Zn4CrAlO7 (No. 194) was studied in r²SCAN, where its calculated gap between occupied and unoccupied bands at the sampled k-points (may overestimate the band gap, reported as 0 below 0.1 eV) equals 1.92 eV.
lanthanum lutetium oxide (No. 156) was studied in PBEsol (remark: doubtful), where its average electron effective mass equals 1.15 m_e.
Within PBEsol, Sc2Nb2AuCu (No. 8) (+1.5% biaxial strain in the (001) plane) is found to have a volume per atom of 18 Å^3/atom.
Within MACE-MPA-0 (machine-learned potential), AgCuMn2Sb2 (No. 115) (-0.75% biaxial strain in the (001) plane) is found to have a volume per atom of 19 Å^3/atom.
Within PET-OMat-S (machine-learned potential), TlRbH2 (P4/mmm) is found to have a ΔE_f of 0.2 eV per atom.
LaIn3 (Pm-3m) was studied in PET-OMAD-S (machine-learned potential), where its volume per atom equals 26 Å^3/atom.
Y2ScInN4 (C2/m) was studied in PBE, where its bulk elastic modulus equals 165 GPa.
Within r2SCAN+D3(BJ), AuO2F6 (P-1) (+4.5% biaxial strain in the (001) plane) is found to have a calculated band gap of 0.0 eV.
B20 manganese monosilicide (No. 198) was studied in PBE, where its volume per atom equals 12 Å^3/atom. When MnSi (P213) is measured, the volume is 11.82 Å³/atom (diffraction).
Within PBEsol, GaSb3SeTe5 (No. 44) (-1% uniaxial strain along [010]) is found to have a d_max from Ga to its first coordination shell of 3.033 Å and an average transverse strain of 0.168 %.
PbAl2TiO6 (No. 123) was studied in TPSS, where its calculated direct band gap equals 1.020 eV.
TaMo4CN4 (No. 187) was studied in PET-OMAD-S (machine-learned potential), where its ΔE_f equals -0.7 eV per atom.
Within PET-MAD-S 1.6 (machine-learned potential), AgCuCl2 (No. 166) is found to have a C11 of 33.05 GPa, a C12 of 80.10 GPa, a C13 of 53.58 GPa, a C33 of 78.84 GPa and a C44 of 3.74 GPa.
Pb2BiNbO6 (No. 25) (at 6 GPa) was studied in PBEsol, where its average electron effective mass equals 0.45 m_e.
PbMnPtO4 (Pbam) was studied in PBE+U, where its magnetization M equals 0.0 μB/atom.
Within PBEsol, lithium tantalate (No. 167) (+2% uniaxial strain along [0001]) is found to have a total energy per atom referenced to zero strain of 2.916 meV atom⁻¹ and a uniaxial tensile stress (negative in compression) of 4.445 GPa.